| Compound | Symmetry | Functional | Remark | K<sub>0</sub> [GPa] | experiment |
|---|---|---|---|---|---|
| Ga<sub>2</sub>Al<sub>2</sub>P<sub>3</sub>N | No. 156 | PBEsol | - | 94 | - |
| Mn<sub>3</sub>ZnS<sub>2</sub>Te<sub>2</sub> | No. 6 | PBEsol | - | 34 | - |
| TaTiW<sub>3</sub> | No. 107 | SevenNet-l3i5 (machine-learned potential) | - | 243 | - |
| Ti5Pd | Cmmm | PBEsol | - | 132 | - |
| ZnIn<sub>2</sub>O<sub>2</sub>Se<sub>2</sub> | No. 5 | PBEsol | - | 48 | - |
| SrMgCu<sub>2</sub>Si<sub>2</sub> | No. 164 | HSE06 | - | 71 | - |
| Hg<sub>5</sub>SSe<sub>3</sub>Te | No. 160 | PBEsol | - | 50 | - |
| Lu<sub>2</sub>Se<sub>3</sub> (lutetium(III) selenide) | No. 12 | PET-OMAD-S (machine-learned potential) | - | 34 | - |
| La2Al2Se3S | Pm | PBEsol | - | 65 | - |
| CdMg<sub>2</sub>S<sub>2</sub>Se | No. 36 | PET-OMAD-S (machine-learned potential) | - | 54 | - |
| ordered Mg<sub>0.5</sub>Cd<sub>0.5</sub>Se | No. 122 | PBEsol | - | 50 | - |
| Zr<sub>5</sub>Pt<sub>3</sub> | No. 115 | HSE06 | - | 159 | - |
| GePb<sub>2</sub>C<sub>2</sub>Sn | No. 156 | PET-OMat-S (machine-learned potential) | - | 56 | - |
| rock-salt CaTe | Fm-3m | PET-OMAD-S (machine-learned potential) | - | 42 | bulk modulus 42 GPa (powder) |
| ordered Nb<sub>3</sub>Mo<sub>0.5</sub>W<sub>1.5</sub> | No. 38 | PET-OMAD-S (machine-learned potential) | - | 195 | - |
| Al3GaTe2SeS | Cm | HSE06+D3(BJ) | - | 32 | - |
| Mg<sub>7</sub>In | No. 225 | PET-OMAD-S (machine-learned potential) | - | 40 | - |
| Ti2HgCl4 | C2/m | PET-OMAD-S+D3(BJ) (machine-learned potential) | - | 22 | - |
| LaScGa<sub>2</sub> | No. 123 | PBEsol | - | 71 | - |
| Na<sub>3</sub>La<sub>3</sub>S<sub>3</sub>Te<sub>2</sub>Se | No. 8 | HISS | - | 35 | - |
| ordered Sn<sub>1.5</sub>Ge<sub>1.5</sub>Pb<sub>2</sub> | No. 160 | PET-OMat-S (machine-learned potential) | - | 34 | - |
| FeAs2 | Pnnm | PBEsol | - | 160 | - |
| CsSnTe<sub>2</sub>S | No. 1 | PET-OMat-S (machine-learned potential) | - | 10 | - |
| InPO<sub>4</sub> (indium phosphate) | No. 20 | PBEsol | - | 8 | InPO4 (Cmcm): bulk modulus 97 GPa (powder, synchrotron XRD in a diamond anvil cell) |
| ordered Ca<sub>0.25</sub>Ba<sub>0.75</sub> | No. 225 | PET-OMAD-S (machine-learned potential) | - | 10 | - |
| NaLi<sub>3</sub>B<sub>2</sub>F<sub>10</sub> | No. 12 | PBEsol | - | 30 | - |
| PbCdSn2S4 | C2/m | PET-OMat-S (machine-learned potential) | - | 33 | - |
| Mn<sub>3</sub>Pb | No. 63 | r²SCAN | doubtful | 58 | - |
| NbNi<sub>2</sub> | No. 71 | PBEsol | - | 219 | - |
| NbCr3C4 | Pm-3m | HSE06 | - | 260 | - |
| ordered SnSe<sub>1.5</sub>Te<sub>0.5</sub> | No. 156 | rev-vdW-DF2 | - | 29 | - |
| ZrTiGe | No. 139 | PET-OMat-S (machine-learned potential) | - | 121 | - |